Simulation summary

PBEsol run on Ba2ZrPtO6 (space group Fm-3m) finished: static dielectric constant κ = 20
PBEsol run on AcBLi2SSe3 (space group Cm, no. 8) finished: static dielectric constant κ = 12
PBEsol run on CuAlO2 (copper(I) aluminate) (space group Pna2_1, no. 33) (remark: doubtful) finished: static dielectric constant κ = 10; vs experiment: CuAlO2 (R-3m): static permittivity = 5.5 (single crystal, along c, polarized infrared reflectance)
PBEsol run on FHLa2SSe (space group P-6m2, no. 187), superlattice with 2/2 periodicity finished: static dielectric constant κ = 17
PBEsol run on BiI6Li2Na (space group R3, no. 146), +3% (0001) biaxial strain, out-of-plane dimension fixed finished: static dielectric constant κ = 15
PBEsol run on CsNaIn2O2 (space group Cm) finished: static dielectric constant κ = 11
r2SCAN run on Ba4Br5P (space group Immm, no. 71) finished: static dielectric constant κ = 10
r²SCAN+D3(BJ)-ATM run on BaCl4Sr (space group R-3m, no. 166) finished: static dielectric constant κ = 7
PBEsol run on La2O5SrZn (space group I4/mcm, no. 140) finished: static dielectric constant κ = 64
r2SCAN run on BO4Sb (space group F-43m, no. 216) finished: static dielectric constant κ = 6
r2SCAN run on AsGa3PSb (space group Imm2, no. 44) (remark: doubtful) finished: static dielectric constant κ = 14
r2SCAN run on Mg2SSe (space group I-42d) finished: static dielectric constant κ = 7
r2SCAN run on Mg2O6SrTe (space group R-3, no. 148), under an applied pressure of 5 GPa finished: static dielectric constant κ = 11
PBEsol run on K2SSe (space group P6_3mc, no. 186), (0001)-plane biaxial strain: +3% (remark: doubtful) finished: static dielectric constant κ = 8
PBEsol run on Cs2O2Pd (space group Cmc2_1, no. 36) (remark: doubtful) finished: static dielectric constant κ = 13
PBEsol run on BeMgS4Zn2 (space group P-42m, no. 111), (100)-plane biaxial strain: -0.5% finished: static dielectric constant κ = 8
r2SCAN run on zinc-blende ZnSe (space group F-43m), +3% uniaxial strain along [001], other dimensions held finished: static dielectric constant κ = 10; vs experiment: unstrained ZnSe (F-43m): static permittivity = 9.1 (unclamped)
r2SCAN run on Sb2GeO5 (space group Cmc21) finished: static dielectric constant κ = 25
r2SCAN run on Bi2S5Sr2 (space group C2/m, no. 12) finished: static dielectric constant κ = 52
r2SCAN run on InO8ScW2 (space group P-3m1, no. 164), under an applied pressure of 4 GPa finished: static dielectric constant κ = 12
r2SCAN run on FrBe2BO3F2 (space group R32), +2% biaxial strain in the (0001) plane, other dimensions held finished: static dielectric constant κ = 6
r2SCAN run on LaSeF (lanthanum fluoride selenide) (space group P-6m2, no. 187) finished: static dielectric constant κ = 17
PBEsol run on BaNiF6 (barium hexafluoronickelate(IV)) (space group R-3m, no. 166), uniaxial strain ∥ [1-100]: +2% finished: static dielectric constant κ = 10
r2SCAN run on wolframite indium tantalate, +1% [010] uniaxial strain, lateral dimensions fixed finished: static dielectric constant κ = 17
r2SCAN run on InGaSe2 (space group P21/m) (remark: doubtful) finished: static dielectric constant κ = 15
PBEsol run on Ni3Si3Ti2Zr (space group P3m1, no. 156), (0001)-plane biaxial strain: +1.5% (remark: doubtful) finished: static dielectric constant κ = 28
PBEsol run on B2NP (space group I-42d) finished: static dielectric constant κ = 9
PBEsol run on Br4I2K2LiSc (space group I4/m, no. 87), (110)-plane biaxial strain: -0.75% finished: static dielectric constant κ = 12
PBEsol run on YAlN2 (space group C2/m) finished: static dielectric constant κ = 13
r2SCAN run on NaO4OsRb (space group I-4, no. 82) finished: static dielectric constant κ = 4
PBEsol run on InVO4 (indium vanadate) (space group Cmcm, no. 63), (100)-plane biaxial strain: -1.5% finished: static dielectric constant κ = 9
r²SCAN+D3(BJ) run on NaHSe (sodium hydrogen selenide) (space group P2_1/m, no. 11) finished: static dielectric constant κ = 7